Computed values

At the r²SCAN level, Mn₄Al₅Cr₃O₁₆ (P2, monoclinic) shows a volume of 10.1 Å³/atom. At the r2SCAN+rVV10 level, RbCeTe₂ (R3̄m, rhombohedral) shows a volume of 39.7 Å³/atom. Measurements on RbCeTe2 (R-3m) find a volume of 39.57 Å³/atom (diffraction). At the r²SCAN level, SrMnSbAs (I4/mmm, tetragonal) shows a volume of 25.7 Å³/atom. According to r²SCAN, LaIr3B2 (P6/mmm) has a volume of 13.9 Å³/atom. When LaIr3B2 (P6/mmm) is measured, the volume is 13.82 Å³/atom (diffraction). According to r²SCAN, WCo2ZnAl4 (I4/mmm) has a volume of 13.0 Å³/atom. At the optB86b-vdW level, MgHfPt₂Sb₂ (I4̄2d, tetragonal) shows a volume of 21.3 Å³/atom. According to r²SCAN, SrLuScO4 (Cmcm) has a volume of 13.7 Å³/atom. According to r²SCAN, β-Ge3N4 (P63/m) has a volume of 12.3 Å³/atom.